| Compound | Space group | Case | Method | Calculated electronic band gap [eV] | expt. |
|---|---|---|---|---|---|
| ordered W₀.₅Mo₀.₅S₂ | - | 2D form | GFN1-xTB (tight binding) | 1.69 | - |
| rhombohedral ordered InP₀.₆As₀.₄ | R3m | - | PBEsol+D3(BJ) | 0.29 | InP0.6As0.4 (alloy, F-43m): band gap = 0.93 eV (film, 4 K, photoluminescence) |